crystal, symmetry, system, experimental value, method, atomic volume [Å³/atom]
TiNi2As2, P-3m1, -, -, DFT-PBEsol, 14.6
CuAu-ordered CuInS2, P-4m2, -, CuInS2 (I-42d): volume 21.20 Å³/atom (diffraction), DFT-r2SCAN, 21.2
Ga6N2P3As, P3m1, +3% biaxial strain in the (0001) plane, -, r²SCAN+rVV10+SOC, 18.2
Se4O9, R-3, -, -, MACE-MPA-0+D3(BJ) (machine-learned potential), 13.3
CaPtH2, R-3m, -, -, DFT-HSE06, 14.6
MoTeS4, P2/m, -, -, r²SCAN+rVV10, 22.6
Ba3CaS4, Cmmm, -, -, DFT (LDA), 28.6
HfZr3C4, Cmmm, -, -, DFT-HSE06, 12.8
Zr4SeS, P-6m2, -, -, SOGGA, 20.3
alpha-quartz SiO2, P3_221, at 3 GPa, SiO2 (P3221) at ambient pressure: volume 12.54 Å³/atom (diffraction), DFT-r2SCAN, 11.8
1T-SiTe2, -, -2% uniaxial strain along [11-20], -, BEEF-vdW, 29.2
YAl3N4, I-42m, -, -, DFT-HSE06, 12.0
InGa2BSb3P, Cm, +2% biaxial strain in the (010) plane, -, DFT-r2SCAN, 25.9
Zn2HgSTe2, Imm2, -, -, HISS, 27.2
Zr4InAl, P-6m2, -, -, PET-OMat-S (machine-learned potential), 21.6
Mg4TeSe3, Pm-3m, -, -, HISS, 21.9